crystal & symmetry & system & theory & remark & result & experiment \\
\hline
tetragonal GaBAs$_{2}$ & P-4m2, No. 115 & 9 GPa & DFT-r2SCAN & doubtful: two programs disagree under PBEsol & average κ$_{L}$ at 300 K 73.91 W/m·K; lattice thermal conductivity κ$_{L}$ along c at 300 K 63.26 W/m·K; mean κ$_{lat}$ of the monoisotopic crystal at T = 300 K 77.78 W/m·K & - \\
orthorhombic ordered In$_{0.5}$Ga$_{0.5}$As$_{0.5}$Sb$_{0.5}$ & Pmn2$_{1}$, No. 31 & - & PET-OMat-S (machine-learned potential) & - & average κ$_{L}$ at 300 K 7.384 W/m·K; mean κ$_{lat}$ of the monoisotopic crystal at T = 300 K 7.424 W/m·K & - \\
cubic ordered Zn$_{0.75}$Cd$_{0.25}$O & P-43m, No. 215 & - & PET-MAD-S 1.6 (machine-learned potential) & - & average κ$_{L}$ at 300 K 21.40 W/m·K; mean κ$_{lat}$ of the monoisotopic crystal at T = 300 K 23.10 W/m·K & - \\
cubic gallium(III) antimonide & - & under biaxial strain of +1% in the (001) plane & DFT-r2SCAN & - & average κ$_{L}$ at 300 K 35.65 W/m·K; lattice contribution to the thermal conductivity normal to the c axis at 300 K 35.67 W/m·K; lattice thermal conductivity κ$_{L}$ along c at 300 K 35.60 W/m·K; mean κ$_{lat}$ of the monoisotopic crystal at T = 300 K 36.52 W/m·K & unstrained GaSb (F-43m): thermal conductivity 40 W/(m K) (300 K); unstrained GaSb (cubic, F-43m): thermal conductivity 0.33 W/(cm K), or 33 W/(m K) (300 K); unstrained GaSb (zincblende, F-43m): thermal conductivity 33 W/(m K) (298 K) \\
SrAl2C2 & P-3m1 & -1% biaxial strain in the (0001) plane & PET-OMat-S (machine-learned potential) & - & average κ$_{L}$ at 300 K 19.13 W/m·K; lattice contribution to the thermal conductivity normal to the c axis at 300 K 23.06 W/m·K; lattice thermal conductivity κ$_{L}$ along c at 300 K 11.27 W/m·K; mean κ$_{lat}$ of the monoisotopic crystal at T = 300 K 19.31 W/m·K & - \\
cubic AlPtTiLi & F-43m, No. 216 & - & DFT-r2SCAN & - & average κ$_{L}$ at 300 K 19.12 W/m·K; mean κ$_{lat}$ of the monoisotopic crystal at T = 300 K 19.71 W/m·K & - \\
InGa3As4 & P-4m2 & - & PET-MAD-S 1.6 (machine-learned potential) & - & average κ$_{L}$ at 300 K 20.00 W/m·K; lattice contribution to the thermal conductivity normal to the c axis at 300 K 22.13 W/m·K; lattice thermal conductivity κ$_{L}$ along c at 300 K 15.74 W/m·K; mean κ$_{lat}$ of the monoisotopic crystal at T = 300 K 20.23 W/m·K & - \\
orthorhombic HgCd$_{2}$S$_{2}$Se & Imm2, No. 44 & - & DFT-r2SCAN & doubtful: two programs disagree under PBEsol & average κ$_{L}$ at 300 K 1.700 W/m·K; mean κ$_{lat}$ of the monoisotopic crystal at T = 300 K 1.714 W/m·K & - \\
tetragonal strontium molybdate(VI) & - & - & DFT-r2SCAN & - & average κ$_{L}$ at 300 K 3.620 W/m·K; lattice contribution to the thermal conductivity normal to the c axis at 300 K 3.805 W/m·K; lattice thermal conductivity κ$_{L}$ along c at 300 K 3.252 W/m·K; mean κ$_{lat}$ of the monoisotopic crystal at T = 300 K 3.669 W/m·K & thermal conductivity 4 W/(m K) (tetragonal, single crystal, along a, 300 K), thermal conductivity 4.2 W/(m K) (in the basal plane, 300 K), thermal conductivity 0.041 W/(cm K) (scheelite, single crystal, along c) \\
half-Heusler CoTiAs & - & 8 GPa & PET-OMat-S+D3(BJ) (machine-learned potential) & - & average κ$_{L}$ at 300 K 39.90 W/m·K; mean κ$_{lat}$ of the monoisotopic crystal at T = 300 K 40.77 W/m·K & - \\
Al2SbAs & P-4m2 & 1 + 1 superlattice & DFT-r2SCAN & doubtful & average κ$_{L}$ at 300 K 55.05 W/m·K; mean κ$_{lat}$ of the monoisotopic crystal at T = 300 K 56.59 W/m·K & - \\
LiO & C2/m & -1.2% uniaxial strain along [010] & DFT-r2SCAN & - & average κ$_{L}$ at 300 K 11.30 W/m·K; mean κ$_{lat}$ of the monoisotopic crystal at T = 300 K 11.38 W/m·K & - \\
cubic ordered SrBr$_{1.75}$Cl$_{0.25}$ & P-43m, No. 215 & - & DFT-r2SCAN & - & average κ$_{L}$ at 300 K 0.986 W/m·K; mean κ$_{lat}$ of the monoisotopic crystal at T = 300 K 0.987 W/m·K & - \\
rhombohedral Sr$_{2}$BN$_{2}$Br & R-3m, No. 166 & - & DFT-PBEsol & doubtful: two programs disagree under PBEsol & average κ$_{L}$ at 300 K 4.542 W/m·K; lattice contribution to the thermal conductivity normal to the c axis at 300 K 5.424 W/m·K; mean κ$_{lat}$ of the monoisotopic crystal at T = 300 K 4.589 W/m·K & - \\
cubic boron monoarsenide & - & under +3.6% shear between [110] and [001] & PET-OMat-S+D3(BJ) (machine-learned potential) & - & average κ$_{L}$ at 300 K 1094 W/m·K; mean κ$_{lat}$ of the monoisotopic crystal at T = 300 K 1239 W/m·K & unstrained BAs (zincblende, F-43m): thermal conductivity 11.4 W/(cm K) \\
trigonal ordered AlP$_{0.5}$As$_{0.5}$ & P3m1, No. 156 & 2 GPa & PET-MAD-S 1.6 (machine-learned potential) & - & average κ$_{L}$ at 300 K 67.32 W/m·K; lattice contribution to the thermal conductivity normal to the c axis at 300 K 74.41 W/m·K; lattice thermal conductivity κ$_{L}$ along c at 300 K 53.14 W/m·K; mean κ$_{lat}$ of the monoisotopic crystal at T = 300 K 67.32 W/m·K & - \\
monoclinic MgCN$_{2}$ (magnesium carbodiimide) & C2/m, No. 12 & - & DFT-PBEsol & doubtful: two programs disagree under PBEsol & average κ$_{L}$ at 300 K 25.55 W/m·K; mean κ$_{lat}$ of the monoisotopic crystal at T = 300 K 26.28 W/m·K & - \\
wurtzite ZnTe & P63mc & - & DFT-PBEsol & - & average κ$_{L}$ at 300 K 17.31 W/m·K; lattice contribution to the thermal conductivity normal to the c axis at 300 K 17.18 W/m·K; lattice thermal conductivity κ$_{L}$ along c at 300 K 17.55 W/m·K; mean κ$_{lat}$ of the monoisotopic crystal at T = 300 K 17.95 W/m·K & ZnTe (F-43m): thermal conductivity 18 W/(m K) (300 K) \\
Ga3As2Sb & P63mc & - & PET-OMat-S (machine-learned potential) & - & average κ$_{L}$ at 300 K 13.67 W/m·K; lattice contribution to the thermal conductivity normal to the c axis at 300 K 15.39 W/m·K; lattice thermal conductivity κ$_{L}$ along c at 300 K 10.22 W/m·K; mean κ$_{lat}$ of the monoisotopic crystal at T = 300 K 13.90 W/m·K & - \\
orthorhombic Ga$_{3}$PAsSb & Imm2, No. 44 & - & DFT-PBEsol & doubtful & average κ$_{L}$ at 300 K 18.79 W/m·K; mean κ$_{lat}$ of the monoisotopic crystal at T = 300 K 19.18 W/m·K & - \\
rhombohedral CaNaTeI & R3m, No. 160 & - & DFT-r2SCAN & - & average κ$_{L}$ at 300 K 1.037 W/m·K; lattice contribution to the thermal conductivity normal to the c axis at 300 K 1.234 W/m·K; lattice thermal conductivity κ$_{L}$ along c at 300 K 0.641 W/m·K; mean κ$_{lat}$ of the monoisotopic crystal at T = 300 K 1.040 W/m·K & - \\
monoclinic ZrS$_{2}$ (zirconium disulphide) & C2/m, No. 12 & - & PET-OMAD-S (machine-learned potential) & - & average κ$_{L}$ at 300 K 2.866 W/m·K; mean κ$_{lat}$ of the monoisotopic crystal at T = 300 K 2.881 W/m·K & ZrS2 (P-3m1): thermal conductivity 2.22 W/(m K) \\
2H-CuGaO$_{2}$ & P6$_{3}$/mmc, No. 194 & - & DFT-r2SCAN & - & average κ$_{L}$ at 300 K 31.47 W/m·K; lattice contribution to the thermal conductivity normal to the c axis at 300 K 24.69 W/m·K; lattice thermal conductivity κ$_{L}$ along c at 300 K 45.02 W/m·K; mean κ$_{lat}$ of the monoisotopic crystal at T = 300 K 32.01 W/m·K & - \\
NaHf2N3 & P-3m1 & - & DFT-r2SCAN & - & average κ$_{L}$ at 300 K 17.57 W/m·K; lattice contribution to the thermal conductivity normal to the c axis at 300 K 23.82 W/m·K; lattice thermal conductivity κ$_{L}$ along c at 300 K 5.092 W/m·K; mean κ$_{lat}$ of the monoisotopic crystal at T = 300 K 17.76 W/m·K & - \\
α-B & R-3m & +0.75% uniaxial strain along [11-20] & PET-OMAD-S (machine-learned potential) & - & average κ$_{L}$ at 300 K 118.6 W/m·K; lattice contribution to the thermal conductivity normal to the c axis at 300 K 102.5 W/m·K; lattice thermal conductivity κ$_{L}$ along c at 300 K 150.7 W/m·K; mean κ$_{lat}$ of the monoisotopic crystal at T = 300 K 144.1 W/m·K & unstrained B (phase not stated): thermal conductivity 27.7 W/(m K) (300 K), thermal conductivity 27 W/(m K) (near room temperature); unstrained B (β-B, R-3m): thermal conductivity 27 W/(m K) \\
orthorhombic ordered In$_{0.25}$Al$_{0.75}$N & Amm2, No. 38 & - & PET-OMat-S (machine-learned potential) & - & average κ$_{L}$ at 300 K 70.20 W/m·K; mean κ$_{lat}$ of the monoisotopic crystal at T = 300 K 70.65 W/m·K & - \\
rhombohedral ordered Mg$_{0.5}$Hg$_{0.5}$S & R3m, No. 160 & 1 GPa & PET-OMAD-S+D3(BJ) (machine-learned potential) & - & average κ$_{L}$ at 300 K 1.573 W/m·K; lattice contribution to the thermal conductivity normal to the c axis at 300 K 2.074 W/m·K; lattice thermal conductivity κ$_{L}$ along c at 300 K 0.573 W/m·K; mean κ$_{lat}$ of the monoisotopic crystal at T = 300 K 1.585 W/m·K & - \\
MgS & P42/mnm & -2% biaxial strain in the (110) plane & PET-MAD-S 1.6+D3(BJ) (machine-learned potential) & - & average κ$_{L}$ at 300 K 14.76 W/m·K; lattice contribution to the thermal conductivity normal to the c axis at 300 K 13.33 W/m·K; lattice thermal conductivity κ$_{L}$ along c at 300 K 17.62 W/m·K; mean κ$_{lat}$ of the monoisotopic crystal at T = 300 K 15.12 W/m·K & - \\
tetragonal Al$_{2}$GaP$_{2}$Sb & I-4m2, No. 119 & 1 GPa & PET-OMat-S (machine-learned potential) & - & average κ$_{L}$ at 300 K 22.43 W/m·K; lattice contribution to the thermal conductivity normal to the c axis at 300 K 26.51 W/m·K; mean κ$_{lat}$ of the monoisotopic crystal at T = 300 K 22.98 W/m·K & - \\
tetragonal ordered AgGa$_{0.5}$Al$_{0.5}$S$_{2}$ & I-4, No. 82 & - & DFT-PBEsol & doubtful & average κ$_{L}$ at 300 K 1.375 W/m·K; lattice contribution to the thermal conductivity normal to the c axis at 300 K 1.503 W/m·K; mean κ$_{lat}$ of the monoisotopic crystal at T = 300 K 1.378 W/m·K & - \\
tetragonal ordered Ga$_{0.4}$Al$_{0.6}$N & I4/mmm, No. 139 & under +1.2% shear between [110] and [001] & PET-MAD-S 1.6 (machine-learned potential) & - & average κ$_{L}$ at 300 K 17.66 W/m·K; lattice contribution to the thermal conductivity normal to the c axis at 300 K 19.41 W/m·K; mean κ$_{lat}$ of the monoisotopic crystal at T = 300 K 17.74 W/m·K & - \\
rhombohedral ordered Mg$_{0.2}$Zn$_{0.8}$S$_{0.8}$Te$_{0.2}$ & R3m, No. 160 & - & DFT-r2SCAN & doubtful & average κ$_{L}$ at 300 K 9.216 W/m·K; lattice contribution to the thermal conductivity normal to the c axis at 300 K 11.36 W/m·K; lattice thermal conductivity κ$_{L}$ along c at 300 K 4.928 W/m·K; mean κ$_{lat}$ of the monoisotopic crystal at T = 300 K 9.558 W/m·K & - \\